DFT results

Task: estimate the PBEsol result for the (010) surface of Fe5Co (Cmmm) (17.9 Å film).
Answer: surface energy 2.85 J/m²

Task: estimate the HSEsol result for a 2D slab of SSe₃W₂.
Answer: computed widest gap near the Fermi level 2.279 eV and computed gap between filled and empty levels 2.279 eV

Q: What does LDA give for a neutral cobalt monovacancy in rhombohedral CoNiSi₄ (R3̄m, #166) (24-atom supercell, referenced to the pure elements) (remark: doubtful: it includes the strain energy of another functional's geometry)?
A: The defect formation energy is 3.34 eV.

Q: What does SevenNet-0 (machine-learned potential) give for orthorhombic B₄Co (Pnnm, #58)?
A: The volume is 7.4 Å³ per atom.

Q: What does SevenNet-0 (machine-learned potential) give for SiGeO4 (P63mc)?
A: The energy of formation is -2.19 eV per atom.

Task: estimate the PBE result for the (100) surface of Ni2CuSn (Ama2) (8.5 Å film).
Answer: work function 4.69 eV

Q: What does HSE06@PBE give for a neutral Al-on-In antisite in InAl2Sb3 (Cm) (30-atom cell)?
A: The computed widest gap near the Fermi level is 1.543 eV and the computed gap between filled and empty levels is 1.543 eV.

Task: estimate the PET-OMAD-S+D3(BJ) (machine-learned potential) result for monoclinic Cl₃Y (C2/m, #12).
Answer: volume 28.2 Å³ per atom
Experimentally, it has a volume of 31.05 Å³/atom (diffraction).

Q: What does HSE06+D3(BJ) give for the (11-20) surface of In2GaAl2P5 (R3m) (6.0 Å film)?
A: The computed smallest direct gap is 1.346 eV.

Task: estimate the PBE result for monoclinic Ta₂TiW₃ (1 0 0) (P2/m, #10) (8.4 Å thick).
Answer: mean distance to the nearest neighbour 2.648 Å, distance between the film's outermost nuclei 7.084 Å and shortest distance between two atoms 2.473 Å

Task: estimate the PET-OMat-S+D3(BJ) (machine-learned potential) result for orthorhombic NbSb₂Ta (Imm2, #44).
Answer: volume 20.8 Å³ per atom

Q: What does HSE06 give for a sheet of Mo3SeS5 (remark: doubtful)?
A: The electron affinity is 4.25 eV.

Task: estimate the r2SCAN+SOC result for the (101) surface of RhPt (P4/mmm) (6.8 Å film) (remark: doubtful: it includes the strain energy of another functional's geometry).
Answer: surface energy 2.01 J/m²

Task: estimate the PBEsol result for the (11-20) surface of AgAlS2 (P3m1) (8.7 Å film).
Answer: surface energy 0.45 J/m²

Q: What does HSE06@PBE give for the (110) surface of vacancy-ordered double perovskite Cs2PbCl6 (Fm-3m) (7.7 Å film)?
A: The computed band gap is 2.79 eV.

Q: What does MACE-MPA-0 (machine-learned potential) give for monoclinic C₈Si₇Sn (Pm, #6)?
A: The energy of formation is -0.09 eV per atom.